Calculated properties

formula; symmetry; case; method; remark; result; observed
NbRuCoAl; P4mm; -; GGA-PBEsol; -; bulk modulus 217 GPa; -
InGaP2; Cm; -; MS2; -; computed minimum vertical band gap 1.525 eV; Ga0.5In0.5P (alloy, F-43m): band gap = 1.9 eV (298 K, direct, disordered, lattice-matched to GaAs, spectroscopic ellipsometry)
rock-salt ScN; Fm-3m; -; DFT-LDA; -; volume 10.9 Å3/atom; volume = 11.46 Å³/atom (diffraction)
MgZnO2; Pmn21; -; MACE-MPA-0+D3(BJ) (machine-learned potential); -; "Voigt–Reuss–Hill shear modulus 42.87 GPa; VRH Young's modulus 116.2 GPa"; -
CuMnCrF6; P-31c; -; PBE+U; -; largest atomic spin magnetic moment 4.680 Bohr magnetons; -
Cd2In; I4/mmm; -; PBE+D3(BJ); -; "density of states N(E) averaged over approximately EF ± 0.2 eV 0.356 states/eV per atom; average band velocity magnitude at EF 12.24 10⁵ m/s"; -
Tl2Ga2SeTe3; Cmmm; -; GGA-PBE; -; "density 6.700 g/cm³; mean nearest-neighbour (NN) spacing 2.804 Å; unit cell dimension a 12.04 Å; lattice parameter b 12.17 Å; lattice constant c 6.832 Å"; -
Ni3N4; Fd-3m; -; PET-OMAD-S (machine-learned potential); -; volume 8.7 Å3/atom; -
tetragonal TiRh; -; (110) plane strained biaxially by -1%; revTPSS; -; volume 14.4 Å3/atom; unstrained TiRh (P4/mmm): volume = 14.95 Å³/atom (diffraction)
Si5Ge3Sn2; R3m; +1.5% biaxial strain in the (0001) plane; GGA-PBE; -; volume 24.9 Å3/atom; -
Cu2Hg2N; P4/mmm; -; GGA-PBEsol; doubtful: it relaxed to a cell whose proportions differ from the given one's by over 8%; computed band-gap energy 0.00 eV; -
InB3N2As2; R3m; at p = 12 GPa; DFT-LDA; -; volume 11.2 Å3/atom; -
NaHSeO4; P21/c; -; GGA-PBE; doubtful; hole effective mass (harmonic mean over directions) 7.455 m₀; -
ordered Ge0.75Si0.25; R3m; [0001]–[11-20] shear strain: +3.6%; B3LYP; -; computed band-gap energy 1.16 eV; -
NaAl2NbO6; P4mm; -; GGA-PBE; -; volume 12.8 Å3/atom; -
ordered CoGa0.6Al0.4; R-3m; -; GGA-PBEsol; doubtful: it includes the strain energy of another functional's geometry; heat of formation -0.45 eV/atom; -
TlBPAs; R3m; -; DFT-LDA; -; computed band-gap energy 0.00 eV; -
ZrN; Fm-3m; lattice parameters set to TiN values; PET-OMat-S (machine-learned potential); -; bulk modulus 638 GPa; unstrained ZrN (cubic rocksalt, Fm-3m): bulk modulus = 249 GPa
PbZnSiSe4; I-4; -; GGA-PBEsol; -; hole effective mass (harmonic mean over directions) 0.697 m₀; -
monoclinic double perovskite Gd2CoMnO6; -; -; PBE+U; -; volume 11.6 Å3/atom; -
K2Li2AsBr; R3m; -; HSEsol; -; computed band-gap energy 0.86 eV; -
Sn2HgSeTe2; P3m1; -; GGA-PBEsol; -; computed band-gap energy 0.00 eV; -
Lu; P63/mmc; (0001) plane strained biaxially by +2%; GGA-PBEsol; -; computed band-gap energy 0.00 eV; unstrained Lu (P63/mmc): band gap = 0 eV (a metal, no gap)
wurtzite CuCl; P63mc; -; GFN1-xTB (tight binding); -; volume 20.9 Å3/atom; volume = 21.25 Å³/atom (diffraction)